In4P3As (P3m1); PET-OMat-S (machine-learned potential); incompressibility 54 GPa
Ca3CuAl3Si2 (P-62m); MACE-MPA-0 (machine-learned potential); Voigt–Reuss–Hill shear modulus 41.79 GPa; polycrystalline Young's modulus (Hill) 102.8 GPa; elastic constant C11 107.5 GPa; elastic constant C12 41.10 GPa; elastic constant C13 36.58 GPa; elastic constant C33 127.2 GPa
B5P2AsBi2 (C2); r2SCAN meta-GGA; formation energy 0.19 eV atom⁻¹
PtNiGe2Si2 (R-3m), uniaxial [0001] strain of +2.4%, laterally clamped; r2SCAN meta-GGA; lowest optical phonon frequency at Γ (imaginary shown as negative) 54.67 cm^-1
Sr2AlVO6 (Fm-3m); PET-MAD-S 1.6 (machine-learned potential); volume per atom 10.9 Å^3/atom
zinc-blende GaSb (F-43m); PET-OMat-S (machine-learned potential); volume per atom 30.0 Å^3/atom
Ba2MgZnAl (Cm); GGA-PBEsol; volume per atom 30.5 Å^3/atom
3R-WS2; PET-OMAD-S+D3(BJ) (machine-learned potential); volume per atom 16.5 Å^3/atom; vs lab value: volume 17.74 Å³/atom (diffraction)
ordered Sr0.5Ca0.5O2 (C2); PET-MAD-S 1.6 (machine-learned potential); lowest optical phonon frequency at Γ (imaginary shown as negative) 131.5 cm^-1; κl,avg (300 K) 5.671 W/(m K); average lattice thermal conductivity of the isotopically pure crystal at 300 K 5.692 W/(m K)
Cu2SiS3 (Imm2); GGA-PBEsol; Voigt–Reuss–Hill shear modulus 37.31 GPa; polycrystalline Young's modulus (Hill) 98.85 GPa; Poisson's ratio (Voigt–Reuss–Hill average) 0.325; isotropic aggregate VP 5.941 km s⁻¹; polycrystalline transverse sound velocity 3.026 km s⁻¹
Mg2AgInTe4 (I-42m); PET-MAD-S 1.6+D3(BJ) (machine-learned potential); formation energy -0.70 eV atom⁻¹
Ti3InN (Cmmm); r2SCAN meta-GGA; room-temperature resistivity 82.2 micro-ohm cm
Lu2InSn3O6 (C2/m), -1% biaxial strain in the (010) plane; GGA-PBEsol (remark: without LO-TO splitting); highest-frequency Γ mode without LO–TO splitting 560 cm^-1
Ti2AlN MAX phase; HSE12s; D(E) averaged from about 0.2 eV below to about 0.2 eV above EF 0.368 states/eV per atom
ordered Hf0.5Zr0.5O2 (I-4m2), under biaxial strain of +0.75% in the (001) plane; GGA-PBEsol; volume per atom 14.1 Å^3/atom
Mo3In (Cmmm), using the Nb3In cell parameters; MS-PBEl; D(E) averaged from about 0.2 eV below to about 0.2 eV above EF 0.715 states/eV per atom; mean Fermi speed 4.606 10⁵ m/s
Y2SiSe (P4/mmm); GGA-PBEsol; calculated band gap 0.00 eV
CoWF6 (R-3), using the MnWF6 cell parameters; r2SCAN meta-GGA (remark: doubtful: it relaxed to a cell whose proportions differ from the given one's by over 8%); lowest optical phonon frequency at Γ (imaginary shown as negative) -455.6 cm^-1
PbHgSTe (Pmm2); HSE06 hybrid DFT; volume per atom 35.6 Å^3/atom
In2Ga3P2As3 (Imm2), under biaxial strain of +2% in the (001) plane; HSE06 hybrid DFT; calculated band gap 1.00 eV
Sr2CdO3 (P-3m1); GGA-PBEsol; volume per atom 15.3 Å^3/atom
Bi2AsS2 (C2/m); r2SCAN meta-GGA; mean nearest-neighbour (NN) separation for sulfur 2.591 Å
TiPt2Ga (P6_3/mmc); PET-MAD-S 1.6 (machine-learned potential) (remark: without LO-TO splitting); highest-frequency Γ mode without LO–TO splitting 239 cm^-1
MnFeCoSn (Pmmm), using the MnCoRuSn cell parameters; GGA-PBEsol (remark: without LO-TO splitting); highest-frequency Γ mode without LO–TO splitting 259 cm^-1
NiPdAg4 (Pmmm), using the PtPdAg4 cell parameters; HSE06 hybrid DFT (remark: without LO-TO splitting); highest-frequency Γ mode without LO–TO splitting 162 cm^-1
NaBeAs (P4/nmm); PET-OMat-S (machine-learned potential); Voigt–Reuss–Hill shear modulus 30.01 GPa; polycrystalline Young's modulus (Hill) 73.24 GPa; elastic constant C11 110.8 GPa; elastic constant C12 21.39 GPa; elastic constant C13 21.45 GPa; elastic constant C33 58.82 GPa
In4Al2PSb5 (P3m1), (0001)-plane biaxial strain: +3%, cell clamped out of plane; PET-OMat-S (machine-learned potential); strain energy per atom 17.33 meV per atom; direction-averaged in-plane stress σip (positive for tension) 2.648 GPa
InGa5As6 (P3m1), using the InGa5P6 cell parameters; GGA-PBEsol; lowest optical phonon frequency at Γ (imaginary shown as negative) 20.46 cm^-1
SrTl2P2 (P6_3/mmc); r2SCAN meta-GGA; mass per unit volume 6.644 g/cm3; ⟨dNN⟩ 2.786 Å; unit-cell parameter a 4.229 Å; c lattice constant 18.02 Å; Tl-site bond length averaged over the 4 nearest neighbours 2.745 Å
Pb3CdSe4 (C2/m), under biaxial strain of -2.25% in the (010) plane; r2SCAN meta-GGA (remark: without LO-TO splitting); highest-frequency Γ mode without LO–TO splitting 160 cm^-1
MgB2C2 (Pnnm); HLE17; calculated minimum direct band gap 2.268 eV
RbIBrCl (R3m); HSE06 hybrid DFT (remark: doubtful: it includes the strain energy of another functional's geometry); RbIBr2–RbICl2 mixing energy (R-3m endmembers as reference) 3.124 meV per atom